Calculated properties

We ran r2SCAN meta-GGA on Cd2Fe3Si (No. 166) ((0001)-plane biaxial strain: +2.4%, cell clamped out of plane) and found that its lowest optical phonon at the zone centre (negative if imaginary) is 98.08 cm⁻¹.
We ran DFT (PBEsol) on VS2 (No. 205) (same cell size and shape as MnS2) (remark: without LO-TO splitting) and found that its highest zone-center phonon frequency is 423 cm⁻¹. In the lab, unstrained VS2 (P-3m1) shows a highest zone-centre phonon of 390 cm⁻¹ (powder, 5 K, far-infrared absorption in a CsI pellet).
When rutile-type IrO2 is calculated with r2SCAN meta-GGA, the lattice constant a is 4.487 Å, the lattice constant c is 3.162 Å, the density is 11.70 g/cm³, the mean distance to the nearest neighbour is 1.959 Å, the shortest distance from O to its first shell of neighbours is 1.959 Å and the longest distance from O to its first shell of neighbours is 1.994 Å. In the lab, it shows a = 4.49, c = 3.14 Å (rutile) and a density of 11.7 g/cm³.
We ran r2SCAN meta-GGA on Mg3Cd2O5 (I4/mmm) and found that its lowest optical phonon at the zone centre (negative if imaginary) is 78.54 cm⁻¹, its mean lattice thermal conductivity at 300 K is 6.184 W/(m K), its lattice thermal conductivity across the c axis at 300 K is 7.095 W/(m K) and its mean lattice thermal conductivity at 300 K with a single isotope of each element is 6.252 W/(m K).
When FrAu3S2 (No. 12) is calculated with r2SCAN meta-GGA, the calculated band gap is 2.44 eV.
When Cs2SbOCl5 (No. 107) is calculated with DFT (PBEsol), the formation energy is -1.41 eV per atom.
We ran HSE06 hybrid DFT on Y4Zr4PbSb3 (No. 107) and found that its volume is 25.7 Å³ per atom.
When B4 MgSe (-2.4% (10-10) biaxial strain) is calculated with WC, the energy relative to the unstrained cell is 5.666 meV/atom and the mean in-plane stress, positive in tension is -1.422 GPa.
When CuAgIn4Sn4 (No. 38) is calculated with r2SCAN meta-GGA (remark: doubtful: it relaxed to a cell whose proportions differ from the given one's by over 8%), the formation energy is 0.13 eV per atom.
When B2 VRu (Pm-3m) is calculated with SCAN, the density of states within about 0.2 eV of the Fermi level is 1.480 states/eV per atom and the mean Fermi velocity is 3.304 10⁵ m/s.
We ran HSEsol+SOC on YPb2 (No. 63) and found that its volume is 27.3 Å³ per atom. Experimentally, it has a volume of 27.77 Å³/atom (diffraction).
We ran DFT (PBEsol) on BaHgSe2 (No. 38) (+2% [100] uniaxial strain) (remark: doubtful) and found that its static dielectric constant is 15.3.
When ZnTeO4 (No. 13) (+2.4% (010) biaxial strain) is calculated with r2SCAN+D3(BJ)-ATM+SOC, the energy relative to the unstrained cell is 10.87 meV/atom and the mean in-plane stress, positive in tension is 6.431 GPa.
We ran BLYP on NbCuAg (No. 194) (remark: doubtful: it includes the strain energy of another functional's geometry) and found that its energy of mixing from NbCu2 and NbAg2 in the P6/mmm structure is 34.65 meV/atom.
We ran HSE06 hybrid DFT on ilmenite-type CuVO3 (R-3) and found that its calculated band gap is 1.69 eV.
When Zn4InGaO7 (P63/mmc) (+2.4% biaxial strain in the (0001) plane, other dimensions held) is calculated with r2SCAN meta-GGA, the static dielectric constant is 11.2.
When Ba3Lu4O9 (No. 146) (+1.2% (10-10) biaxial strain) is calculated with MACE-MPA-0 (machine-learned potential), the energy relative to the unstrained cell is 3.063 meV/atom and the mean in-plane stress, positive in tension is 2.468 GPa.
We ran SevenNet-l3i5 (machine-learned potential) on Ti2SiN (No. 160) and found that its bulk modulus is 181 GPa.
When rhombohedral Sb2Te3 (shear strain of +3.6% between the [11-20] and [0001] directions) is calculated with r2SCAN+D3(BJ), the energy relative to the unstrained cell is 2.691 meV/atom and the shear stress is 0.713 GPa.
When NdInO (P4/nmm) is calculated with DFT (PBEsol), the net magnetic moment is 1.09 μB per atom.
When ordered In0.5Al2.5N2Sb (No. 146) is calculated with TM, the volume is 17.6 Å³ per atom.
We ran r2SCAN meta-GGA on Ta2Mo3C2N3 (No. 156) and found that its formation energy is -0.65 eV per atom.
When PtNi4 (No. 87) (-1.5% [110] uniaxial strain) is calculated with HSE06 hybrid DFT, the calculated band gap is 0.00 eV.
When AlB5P5As (No. 6) (-1% [010] uniaxial strain) is calculated with r2SCAN meta-GGA, the calculated band gap is 0.00 eV.
We ran DFT (PBEsol) on Si3C2 (No. 8) (+1.6% (001) biaxial strain) (remark: without LO-TO splitting) and found that its highest zone-center phonon frequency is 961 cm⁻¹.
When LiCd2AlSe4 (No. 82) (under an applied pressure of 2 GPa) is calculated with r2SCAN meta-GGA, the volume is 24.7 Å³ per atom.
When ordered Hg0.4Mg0.6S (No. 160) is calculated with HSE06 hybrid DFT, the mean electron effective mass is 0.19 electron masses.
We ran r2SCAN meta-GGA on FrOsF6 (No. 166) ((10-10)-plane biaxial strain: +2%, cell clamped out of plane) and found that its calculated band gap is 2.17 eV.
We ran BEEF-vdW on W8Al3C (No. 89) and found that its density of states within about 0.4 eV of the Fermi level is 0.640 states/eV per atom.
We ran DFT (PBEsol) on Cu3UO4 (No. 139) and found that its lowest optical phonon at the zone centre (negative if imaginary) is -79.65 cm⁻¹.
When ScNiSi (No. 189) (same cell size and shape as ScNiAl) is calculated with r2SCAN meta-GGA, the mean distance to the nearest neighbour is 2.576 Å and the mean distance from the Si site to its 12 nearest neighbours is 2.815 Å.
We ran DFT (PBEsol) on Mo2RuCu (Cmmm) and found that its volume is 13.9 Å³ per atom.